{"formula": "body-centered cubic Ta", "case": "P = 3 GPa", "xc": "MACE-MPA-0 (machine-learned potential)", "volume [Å³/atom]": 18.0, "measured": "Ta (Im-3m) at ambient pressure: volume 18.06 Å³/atom (diffraction)"}
{"formula": "tetragonal TiW3 intermetallic", "sg": "P4/mmm", "xc": "PBEsol", "volume [Å³/atom]": 15.5}
{"formula": "orthorhombic indium aluminum arsenide InAl2As3", "sg": "Imm2", "xc": "PBEsol", "volume [Å³/atom]": 24.5}
{"formula": "L12 AlTi3", "xc": "EAM (force field)", "volume [Å³/atom]": 17.1, "measured": "AlTi3 (P63/mmc): volume 16.72 Å³/atom (300 K, diffraction)"}
{"formula": "rhombohedral AsBrSr2", "sg": "R-3m", "xc": "WC", "volume [Å³/atom]": 32.1}
{"formula": "fluorite-type Al2Pt", "xc": "PBEsol", "volume [Å³/atom]": 17.1, "measured": "volume 17.20 Å³/atom (diffraction)"}
{"formula": "zinc-blende GaSb", "sg": "F-43m", "case": "-0.75% biaxial strain in the (110) plane", "xc": "PBE+D3", "volume [Å³/atom]": 29.0}
{"formula": "β-cristobalite SiO2", "sg": "I-42d", "case": "-1% uniaxial strain along [001]", "xc": "Vashishta (force field)", "volume [Å³/atom]": 14.5, "measured": "unstrained SiO2 (P3221): volume 12.54 Å³/atom (diffraction)"}
{"formula": "orthorhombic indium chloride InCl", "sg": "Cmcm", "xc": "LDA", "volume [Å³/atom]": 26.2, "measured": "InCl (P213): volume 29.56 Å³/atom (diffraction)"}
{"formula": "rock-salt LaTe", "sg": "Fm-3m", "xc": "PBE", "volume [Å³/atom]": 34.4, "measured": "volume 33.22 Å³/atom (diffraction)"}
{"formula": "CsCl-type AgLi", "sg": "Pm-3m", "case": "+2% biaxial strain parallel to (110)", "xc": "PET-OMat-S (machine-learned potential)", "volume [Å³/atom]": 16.5, "measured": "unstrained AgLi (Pm-3m): volume 15.90 Å³/atom (diffraction)"}
{"formula": "rock-salt MgS", "sg": "Fm-3m", "case": "+1% biaxial strain parallel to (001)", "xc": "PBE+D3(BJ)", "volume [Å³/atom]": 17.8, "measured": "unstrained MgS (Fm-3m): volume 17.61 Å³/atom (diffraction)"}
{"formula": "Heusler ZrPd2Al", "sg": "Fm-3m", "xc": "EAM (force field)", "volume [Å³/atom]": 17.9}
{"formula": "GaAlN2", "sg": "P4/mmm", "case": "-1.5% uniaxial strain along [110]", "xc": "PET-OMat-S (machine-learned potential)", "volume [Å³/atom]": 9.0}
{"formula": "CuAl2", "sg": "Cmcm", "xc": "PET-OMAD-S (machine-learned potential)", "volume [Å³/atom]": 14.1, "measured": "CuAl2 (I4/mcm): volume 14.96 Å³/atom (diffraction)"}
{"formula": "alpha-B2Mo", "sg": "P6/mmm", "xc": "r2SCAN", "volume [Å³/atom]": 8.7, "measured": "volume 8.27 Å³/atom (diffraction)"}
{"formula": "cubic indium telluride InTe", "sg": "Fm-3m", "case": "P = 4 GPa", "xc": "PBE", "volume [Å³/atom]": 29.0, "measured": "InTe (Fm-3m) at ambient pressure: volume 29.22 Å³/atom (diffraction)"}
{"formula": "rock-salt PbSe", "case": "P = 4 GPa", "xc": "rSCAN", "volume [Å³/atom]": 27.5, "measured": "PbSe (Fm-3m) at ambient pressure: volume 28.67 Å³/atom (298 K, diffraction)"}
{"formula": "α-Zr", "case": "P = 2 GPa", "xc": "EAM (force field)", "volume [Å³/atom]": 22.9, "measured": "Zr (P63/mmc) at ambient pressure: volume 23.28 Å³/atom (diffraction)"}
{"formula": "cubic mercury sulfide Hg2S", "sg": "Pn-3m", "xc": "PBE", "volume [Å³/atom]": 39.2}
{"formula": "θ-NTa", "case": "+3% uniaxial deformation along [0001]", "xc": "r2SCAN", "volume [Å³/atom]": 11.0, "measured": "unstrained NTa (P-6m2): volume 10.78 Å³/atom (diffraction)"}
{"formula": "trigonal cadmium zinc antimonide CdZn2Sb2", "sg": "P-3m1", "xc": "PET-OMat-S (machine-learned potential)", "volume [Å³/atom]": 25.0}
{"formula": "trigonal TiAl intermetallic", "sg": "P-3m1", "case": "SL with (m, n) = (2, 2)", "xc": "EAM (force field)", "remark": "doubtful: it relaxed to a cell whose proportions differ from the given one's by over 8%", "volume [Å³/atom]": 17.7}
{"formula": "cubic V3Co intermetallic", "sg": "Pm-3n", "xc": "MACE-MPA-0 (machine-learned potential)", "volume [Å³/atom]": 12.4}